rVV10 gives NbW3S8 (Pmm2) (+3.6% biaxial strain in the (010) plane) an electronic density of states near the Fermi level (within about 0.4 eV) of 0.216 states/eV per atom.
r²SCAN gives NiAs-type NbS (+3% biaxial strain in the (0001) plane) a perpendicular strain ε<sub>⊥</sub> along the (0001) normal of -2.196 %.
PBE0@PBE gives SSe<sub>7</sub>W<sub>4</sub> (Cm, monoclinic) (-1% biaxial strain in the (001) plane) a calculated band gap E<sub>g</sub> of 1.9 eV.
CHGNet 0.3.0 (machine-learned potential) gives Ca3WO6 (R-3) (-1% biaxial strain in the (0001) plane) a cell volume per atom of 14 Å³/atom. As measured, unstrained Ca3WO6 (P21/c) has a volume of 12.91 Å³/atom (diffraction).
GW (G0W0 from PBE) gives GeSi<sub>2</sub> (Imm2, orthorhombic) a calculated band gap E<sub>g</sub> of 1.0 eV.
PBE+D3(BJ) gives WS2 (P63/mmc) (-0.75% uniaxial strain along [1-100]) a calculated lowest direct bandgap of 1.875 eV. Measurements on unstrained WS2 (P63/mmc) find a smallest direct gap of 2.0 eV (300 K, A exciton transition energy, exciton binding not added).
MACE-MPA-0 (machine-learned potential) predicts that antiperovskite MgCo3C (Pm-3m) has a formation energy per atom of -0.1 eV per atom.
optB86b-vdW predicts that a sheet of CaSnSe2Te has an electronic density of states near the Fermi level (within about 0.2 eV) of 0.878 states/eV per atom.